formula; space group; system; theory; result; experimental value
tetragonal ordered Hg0.5Zn0.5SiAs2; I-4, no. 82; gap: own, wavelength: 1064, thickness: 500; r2SCAN; "calculated height of the onset of absorption above the band gap 0.09 eV; calculated Kane energy of the transition across the least direct gap 4.76 eV; refractive index at 1064 nm 3.61; birefringence at 1064 nm 0.012"; -
monoclinic LaSbS4; Pc, no. 7; -; an independent-particle absorption spectrum (r2SCAN, shifted to HSE06's gap); calculated height of the onset of absorption above the band gap 0.66 eV; -
wurtzite ZnS; P63mc; gap: G0W0, wavelength: 193, thickness: 500; an independent-particle absorption spectrum (r2SCAN, shifted to G0W0's gap); "calculated height of the onset of absorption above the band gap 0.03 eV; refractive index at 193 nm 3.23; birefringence at 193 nm 0.024"; "ZnS (phase not stated): refractive index = 2.26 (below the gap); ZnS (wurtzite, P63mc): size of the birefringence = 0.004 (single crystal, at 1400 nm)"
rhombohedral Zn3Ge2Te5; R3m, no. 160; -; an independent-particle absorption spectrum (r2SCAN, shifted to HSE06's gap); "calculated height of the onset of absorption above the band gap 0.06 eV; birefringence at 589 nm 0.394; refractive index at 589 nm 4.92"; -
InS; R3m; -; an independent-particle absorption spectrum (r2SCAN+rVV10, shifted to HSE06's gap); "calculated height of the onset of absorption above the band gap 0.08 eV; birefringence at 589 nm 0.226; refractive index at 589 nm 2.78"; -
orthorhombic Ga5As5H5I2BrCl2; Pmn21, no. 31; -; an independent-particle absorption spectrum (r2SCAN, shifted to HSE06's gap); "calculated height of the onset of absorption above the band gap 0.29 eV; birefringence at 589 nm 0.323; refractive index at 589 nm 2.48"; -
zincblende BN; -; -; an independent-particle absorption spectrum (r2SCAN, shifted to HSE06's gap); "calculated height of the onset of absorption above the band gap 4.84 eV; birefringence at 589 nm 0.000; refractive index at 589 nm 2.06"; "refractive index = 2.117 (zincblende, nominally at 540-590 nm); BN (hexagonal layered (hBN), P63/mmc): size of the birefringence = 0.9 (single crystal, at 250 nm, optically negative, imaging spectroscopic ellipsometry)"
Ti9Sn4O26; C2/m; gap: HSE06, wavelength: 589, thickness: 500; an independent-particle absorption spectrum (r2SCAN, shifted to HSE06's gap); "calculated height of the onset of absorption above the band gap 0.54 eV; refractive index at 589 nm 2.22; birefringence at 589 nm 0.297"; -
monoclinic Ca2Hf5O12; C2, no. 5; -; an independent-particle absorption spectrum (r2SCAN, shifted to HSE06's gap); "calculated height of the onset of absorption above the band gap 0.27 eV; birefringence at 589 nm 0.127; refractive index at 589 nm 2.01"; -
orthorhombic SrCu2O3; Cmmm, no. 65; -; r2SCAN+U; "calculated height of the onset of absorption above the band gap 0.44 eV; birefringence at 589 nm 4.021; refractive index at 589 nm 4.11"; -
hexagonal CuSbTeSe; P63mc, no. 186; -; an independent-particle absorption spectrum (r2SCAN, shifted to HSE06's gap); "calculated height of the onset of absorption above the band gap 0.15 eV; birefringence at 589 nm 0.036; refractive index at 589 nm 5.07"; -
monoclinic Be3Si6H8F6; C2, no. 5; -; an independent-particle absorption spectrum (r2SCAN, shifted to HSE06's gap); "calculated height of the onset of absorption above the band gap 0.52 eV; birefringence at 589 nm 0.465; refractive index at 589 nm 1.91"; -
monoclinic Ag2CdGeTe2Se2; C2, no. 5; -; an independent-particle absorption spectrum (r2SCAN, shifted to HSE06's gap); "calculated height of the onset of absorption above the band gap 0.05 eV; birefringence at 589 nm 0.837; refractive index at 589 nm 3.19"; -
triclinic Zn7Al2(Br2)2(OH)14Cl2F4; P-1, no. 2; -; an independent-particle absorption spectrum (r2SCAN+rVV10, shifted to HSE06's gap); "calculated height of the onset of absorption above the band gap 0.03 eV; birefringence at 589 nm 0.948"; -
Hg2Mo2O7; P-1; -; an independent-particle absorption spectrum (r2SCAN, shifted to HSE06's gap); "calculated height of the onset of absorption above the band gap 0.13 eV; birefringence at 589 nm 0.461; refractive index at 589 nm 2.53"; -
monoclinic CaHf2O5; P21/c, no. 14; -; an independent-particle absorption spectrum (r2SCAN, shifted to HSE06's gap); "calculated height of the onset of absorption above the band gap 0.48 eV; birefringence at 589 nm 0.024; refractive index at 589 nm 2.10"; -
tetragonal CuAlGeSiAs4; I-4, no. 82; gap: HSE06, wavelength: 193, thickness: 500; an independent-particle absorption spectrum (r2SCAN, shifted to HSE06's gap); "calculated height of the onset of absorption above the band gap 0.29 eV; refractive index at 193 nm 1.67; birefringence at 193 nm 0.029"; -
trigonal CrTiTaO6; P312, no. 149; gap: HSE06, wavelength: 193, thickness: 500; an independent-particle absorption spectrum (r2SCAN, shifted to HSE06's gap); "calculated height of the onset of absorption above the band gap 0.07 eV; refractive index at 193 nm 2.71; birefringence at 193 nm 0.217"; -
rhombohedral CuScO3; R3c, no. 161; -; r2SCAN+U; "calculated height of the onset of absorption above the band gap 0.16 eV; birefringence at 589 nm 0.340; refractive index at 589 nm 2.64"; -
trigonal Cu6Ge2HI6Br; P3m1, no. 156; -; an independent-particle absorption spectrum (r2SCAN, shifted to HSE06's gap); "calculated height of the onset of absorption above the band gap 0.00 eV; birefringence at 589 nm 0.027; refractive index at 589 nm 2.63"; -
Mg2Zn3O8H8Br6; P-1; -; an independent-particle absorption spectrum (r2SCAN+rVV10, shifted to HSE06's gap); "calculated height of the onset of absorption above the band gap 0.08 eV; birefringence at 589 nm 2.446; refractive index at 589 nm 2.76"; -
tetragonal SnMoO4; I41/a, no. 88; -; an independent-particle absorption spectrum (r2SCAN, shifted to HSE06's gap); "calculated height of the onset of absorption above the band gap 0.21 eV; birefringence at 589 nm 0.418; refractive index at 589 nm 2.84"; -
monoclinic LiTiOF3; Pc, no. 7; gap: HSE06, wavelength: 546, thickness: 500; an independent-particle absorption spectrum (r2SCAN, shifted to HSE06's gap); "calculated height of the onset of absorption above the band gap 0.00 eV; refractive index at 546 nm 1.81; birefringence at 546 nm 0.246"; -
Mg3N2; Ia-3; -; an independent-particle absorption spectrum (r2SCAN, shifted to G0W0's gap); "calculated height of the onset of absorption above the band gap 0.00 eV; birefringence at 589 nm 0.000; refractive index at 589 nm 2.15"; Mg3N2 (Ia-3): refractive index = 2.3 (film, at 886 nm, spectroscopic ellipsometry)
hexagonal KCdAs; P63/mmc, no. 194; -; an independent-particle absorption spectrum (r2SCAN+rVV10, shifted to HSE06's gap); "calculated height of the onset of absorption above the band gap 0.01 eV; birefringence at 589 nm 0.418; refractive index at 589 nm 2.88"; -
tetragonal CaLaZnNbN4; I-4, no. 82; -; an independent-particle absorption spectrum (r2SCAN, shifted to HSE06's gap); "calculated height of the onset of absorption above the band gap 0.22 eV; birefringence at 589 nm 0.229; refractive index at 589 nm 2.72"; -
orthorhombic AlSbO4; Cmmm, no. 65; gap: G0W0, wavelength: 589, thickness: 500; an independent-particle absorption spectrum (r2SCAN, shifted to G0W0's gap); "calculated height of the onset of absorption above the band gap 0.72 eV; refractive index at 589 nm 1.84; birefringence at 589 nm 0.072"; -
trigonal Ga2SnSe3; P3m1, no. 156; -; an independent-particle absorption spectrum (r2SCAN+rVV10, shifted to HSE06's gap); "calculated height of the onset of absorption above the band gap 0.37 eV; birefringence at 589 nm 0.110; refractive index at 589 nm 3.06"; -
inverse spinel NiMn2O4; P4122, no. 91; gap: HSE06, wavelength: 589, thickness: 500; an independent-particle absorption spectrum (r2SCAN+U, shifted to HSE06's gap); "calculated height of the onset of absorption above the band gap 0.32 eV; refractive index at 589 nm 2.93; birefringence at 589 nm 0.039"; -
triclinic CoOs2As6; P-1, no. 2; gap: HSE06, wavelength: 248, thickness: 500; an independent-particle absorption spectrum (r2SCAN, shifted to HSE06's gap); "calculated height of the onset of absorption above the band gap 0.29 eV; refractive index at 248 nm 3.33; birefringence at 248 nm 0.500"; -
Sn23O44; C2/m; -; an independent-particle absorption spectrum (r2SCAN, shifted to G0W0's gap); "calculated height of the onset of absorption above the band gap 1.87 eV; birefringence at 589 nm 0.127; refractive index at 589 nm 2.02"; -
rhombohedral Ni5Ti3O12; R3, no. 146; gap: HSE06, wavelength: 589, thickness: 200; an independent-particle absorption spectrum (r2SCAN+U, shifted to HSE06's gap); "calculated height of the onset of absorption above the band gap 0.03 eV; refractive index at 589 nm 3.13; birefringence at 589 nm 0.022"; -